compound	space group	case	functional	remark	result	experiment
scheelite-type CaMoO4	I41/a	(001) surface	the study of adsorption in HSE06+D4 (starting from r²SCAN's structures)	-	energy of adsorption of CO from the D4-corrected HSE06 hybrid functional -0.37 eV	-
MgYGe	P-62m	-	LDA	-	D_calc 4.95 g/cm^3; energy relative to competing phases 74 meV per atom; DOS(E_F) 1.00 per eV per atom	-
Cs2InCl5	Pnma	-	r²SCAN+rVV10	-	net spin moment 0.0 μ_B/atom	-
hausmannite (Mn3O4)	-	(001) facet	r²SCAN+U	-	CO adsorption energy at a metal or metalloid cation site -0.22 eV; relative energy of adsorption ΔE_ad(CO) − ΔE_ad(H2O) at a surface metal or metalloid ion 0.31 eV	-
Pt6Cu5In	P2/m	(100) surface	r2SCAN	-	S adsorption energy (r2SCAN) -1.79 eV	-
KLi16Tl15Zn16S32	P1	-	r2SCAN	-	D_calc 5.29 g/cm^3; energy relative to competing phases 33 meV per atom; cohesive energy per atom 3.16 eV atom⁻¹	-
Ta3NbW	C2/m	-	r2SCAN	-	ΔH_f 0.0 eV atom⁻¹	-
ordered Sr0.8Ca0.2O	R-3m	-	r2SCAN	-	D_calc 4.75 g/cm^3; energy relative to competing phases 18 meV per atom; cohesive energy per atom 5.34 eV atom⁻¹	-
Fe3Ta2Ge	P63/mmc	-	r2SCAN	-	V/N 14 Å^3/atom	-
Mo2LaSbO9	C2/c	-	r2SCAN	-	net spin moment 0.0 μ_B/atom	-
ordered ZnSe0.8S0.2	I-4	(120) facet, against: water	band alignment in G0W0 (on r²SCAN's bands)	-	ionization energy (G0W0) 6.94 eV; G0W0 electron affinity 4.04 eV; conduction-band margin for H₂ generation at pH 7 from one-shot GW -0.01 eV; G0W0 driving force for oxygen evolution at pH 7 1.69 eV; lesser of the water reduction and oxidation margins at pH 7 from G_0W_0 band edges of the most stable face -0.01 eV	-
Ti8GeO48C15	P1	-	r2SCAN	-	electronic dielectric permittivity ε_el (r2SCAN meta-GGA) 3.82	-
LiBC4N4	P-43m	(100) facet	r²SCAN+rVV10	-	surface energy 0.3 J/m^2	-
Hf4N	Pm-3m	(100) facet	r2SCAN	-	H adsorption energy (r2SCAN) -0.92 eV; N adsorption energy (r2SCAN) -4.06 eV; r2SCAN adsorption energy of H relative to that of N 3.138 eV	-
cubic SnBaO3	-	-	r²SCAN+rVV10	-	CB to CB+1 separation ΔE at the CBM k-point 3.82 eV; closest approach in energy of the top valence band to the next lower band around the VBM 0.00 eV; minimum eigenvalue of the hole effective-mass tensor 1.92 m₀; largest principal effective mass of holes 1.92 m₀; energy separation between the VBM and the opposite-spin valence band edge 0.00 eV; energy separation between the highest and second-highest valence bands at the VBM k-point 0.00 eV	-
ThSbSe	P4/nmm	-	r2SCAN	-	Wulff-averaged surface energy 0.61 J/m^2; proportion of the equilibrium particle surface occupied by the dominant facet type 45 %; particle flatness (Wulff model) 1; crystal elongation from the Wulff construction 1.01; Wulff crystal sphericity 0.93; E_f of a 5 nm nanoparticle -1.318 eV atom⁻¹	-
AlTa4Ge	I422	(112) facet	r2SCAN	-	E_vac − E_F 4.1 eV	-
WNb8	I4/mmm	-	r2SCAN	64% if the elements aren't told apart	proportion of the equilibrium particle surface occupied by the dominant facet type 36.5 %	-
β-Zn2V2O7	C2/m	(13-1) surface	r2SCAN	perhaps lowered by a distortion	surface energy 0.6 J/m^2	-
Al2Cu9Y3	Immm	(123) facet	r2SCAN	-	surface energy 1.3 J/m^2	-
Ir7Co24MgSc16	C2/m	(100) facet	r2SCAN	-	surface energy 2.0 J/m^2	-
gamma-Fe	-	-	r2SCAN	-	net spin moment 2.8 μ_B/atom	Fe (fcc, Fm-3m): saturation moment per atom = 2.5 μB (film, metastable fcc, epitaxial, high-spin, lattice constant 3.65 A)
tellurobismuthite (Bi2Te3)	-	-	rev-vdW-DF2	-	V/N 35 Å^3/atom	volume = 33.95 Å³/atom (diffraction)
Ti3NbC2	R-3m	dilute Ge solute	r2SCAN	-	solution energy of Ge on the C site 0.78 eV; solution energy of Ge on the C site at saturation 2.83 eV; volume change per Ge atom substituting for C 10.2 Å³	-